Calculated properties

| formula | symmetry | system | measured | theory | result |
|---|---|---|---|---|---|
| Hf₃MgO | #63 | - | - | DFT-r2SCAN | mass per unit volume 10.77 g cm⁻³; decomposition energy (negative if stable) 181 meV per atom; cohesive energy per atom 5.75 eV/atom; density of states at the Fermi energy 0.54 per eV per atom |
| TaTe₄ (110) | #124 | - | - | DFT-PBEsol | surface energy per unit area 0.3 J/m² |
| Ba₃O₇V₂ | #139 | - | - | r2SCAN+U | ΔH_f -2.9 eV/atom |
| CHfNb | #31 | Mg at an interstitial site | - | DFT-r2SCAN | binding energy of a single interstitial Mg atom -4.36 eV; insertion voltage for a single Mg atom -2.18 V; ΔV_rel(Mg_i) 12.7 Å^3; change in total magnetic moment of the cell on adding one Mg atom 0.00 Bohr magnetons |
| La₄O₁₂Ti₃ | #148 | - | optical gap 3.9 eV (at an unstated temperature, from a diffuse-reflectance Tauc plot, on a powder) | DFT-HSE06 | theoretical lowest direct bandgap 4.58 eV; theoretical E_g^SOC 4.56 eV |
| Ba3(PO4)2 | R-3m | - | - | DFT-HSE06 | theoretical lowest direct bandgap 7.03 eV |
| orthorhombic GeMnNi (210) | #62 | - | - | DFT-r2SCAN | H adsorption energy (r2SCAN) -0.71 eV; O adsorption energy (r2SCAN) -0.18 eV; r2SCAN adsorption energy of H relative to that of O -0.53 eV |
| CdAlAsSe | R3m | - | - | DFT-HSE06 | ΔH_f -0.7 eV/atom |
| B₂Cr₃ | #127 | non-spin-polarized | - | DFT-r2SCAN | ΔH_f -0.3 eV/atom |
| Ce3Cr2N6 | I4/mmm | - | - | DFT-r2SCAN | mass per unit volume 7.33 g cm⁻³; decomposition energy (negative if stable) -7 meV per atom; cohesive energy per atom 5.67 eV/atom; density of states at the Fermi energy 0.63 per eV per atom |
| Cu₂HgSSe₃Sn | #8 | - | - | DFT-HSE06 | theoretical E_g 0.4 eV |
| Ba₂GeO₄ (001) | #33 | - | - | DFT-r2SCAN | surface energy per unit area 0.7 J/m² |